DFT results

## D024 HfPt$_{3}$
r2SCAN results
DOS within ~0.4 eV of E$_{F}$: 0.186 states/eV per atom

## Al$_{3}$RuTi$_{2}$ [I-4m2, no. 119]
revPBE results
DOS within ~0.4 eV of E$_{F}$: 0.539 states/eV per atom

## D023 Al$_{3}$Hf
r2SCAN results
remark: doubtful
DOS within ~0.4 eV of E$_{F}$: 0.233 states/eV per atom

## ZrTiNbN3 [Imm2], neutral Nb vacancy, 30-atom cell
PBEsol results
DOS within ~0.4 eV of E$_{F}$: 0.365 states/eV per atom

## Laves phase CsBi2 [Fd-3m], Cd substituting for Bi, 1 in 16
r2SCAN results
remark: doubtful
DOS within ~0.4 eV of E$_{F}$: 0.346 states/eV per atom

## GeMoSi [I4mm, no. 107]
PBE results
DOS within ~0.4 eV of E$_{F}$: 0.176 states/eV per atom

## Al$_{3}$Zr [C2/m, no. 12], point defect Hf$_{\mathrm{Zr}}$, 1 in 8
PBEsol results
DOS within ~0.4 eV of E$_{F}$: 0.263 states/eV per atom

## B$_{4}$Cr [Immm, no. 71], vanadium-on-Cr substitution, 16.7% V
PBEsol results
DOS within ~0.4 eV of E$_{F}$: 0.169 states/eV per atom

## CaSr [Pmma, no. 51]
r2SCAN results
DOS within ~0.4 eV of E$_{F}$: 1.262 states/eV per atom
mixing enthalpy (reference states: Sr and Ca, both in space group P63/mmc): 13.49 meV atom⁻¹

## ZrSnS2Se2 [P2/m], As substituting for Se, 1 in 8
PBE+D3(BJ) results
DOS within ~0.4 eV of E$_{F}$: 0.226 states/eV per atom

## AgSe [F-43m, no. 216]
r²SCAN+D3(BJ) results
DOS within ~0.4 eV of E$_{F}$: 0.796 states/eV per atom

## rutile O$_{2}$V, neutral point defect Vac$_{\mathrm{V}}$, 24-atom cell
AM05 results
DOS within ~0.4 eV of E$_{F}$: 0.393 states/eV per atom
spin polarization around the Fermi energy: 5.02 %
highest spin moment of any atom: 0.169 μB

## MoReS$_{6}$W, 2D sheet
LDA results
DOS within ~0.4 eV of E$_{F}$: 0.477 states/eV per atom

## S$_{3}$SeSnV, 2D sheet
PBE results
remark: doubtful: the average over energy may be far from the value at the Fermi level itself, and can even change the other way
DOS within ~0.4 eV of E$_{F}$: 0.455 states/eV per atom

## CHf$_{2}$N$_{7}$Ti$_{6}$ [I4/mmm, no. 139], neutral point defect V$_{\mathrm{Hf}}$, 32-atom cell
PBEsol results
DOS within ~0.4 eV of E$_{F}$: 0.339 states/eV per atom

## TaMoS4 [P-6m2], Nb substituting for Ta, 1 in 4
PBE results
DOS within ~0.4 eV of E$_{F}$: 0.334 states/eV per atom

## Ag [C2/m], neutral Ag vacancy (site 2 of 2), 27-atom cell
PBEsol results
DOS within ~0.4 eV of E$_{F}$: 0.251 states/eV per atom

## In2AlAsSb2 [P3m1]
PBEsol results
DOS within ~0.4 eV of E$_{F}$: 0.064 states/eV per atom

## AlBaGe [P-6m2, no. 187]
optB88-vdW results
DOS within ~0.4 eV of E$_{F}$: 0.539 states/eV per atom

## C$_{7}$GeSi$_{8}$ [Pm, no. 6], point defect In$_{\mathrm{Si}}$ (site 1 of 8), 1 in 16
r2SCAN results
DOS within ~0.4 eV of E$_{F}$: 0.015 states/eV per atom

## body-centered cubic Li
PBEsol results
DOS within ~0.4 eV of E$_{F}$: 0.490 states/eV per atom
polarization-averaged intraband plasma energy: 6.695 eV
product of resistivity and electron mean free path, averaged over directions: 9.482 10⁻¹⁶ Ω m²
expt.: plasma energy = 6.4 eV (Drude fit to optical data)

## Ti2NbVN4 [Pmmm], H substituting for N (next to 2 Nb and 4 Ti), 12.5% H
PBEsol results
DOS within ~0.4 eV of E$_{F}$: 0.555 states/eV per atom

## Li3Al2 [R-3m], under +1% of biaxial strain in the (0001) plane ({111} on the underlying cubic axes)
PBEsol results
DOS within ~0.4 eV of E$_{F}$: 0.193 states/eV per atom

## Pt$_{3}$S$_{2}$Se$_{6}$Ta [Pm, no. 6]
PBE results
DOS within ~0.4 eV of E$_{F}$: 0.256 states/eV per atom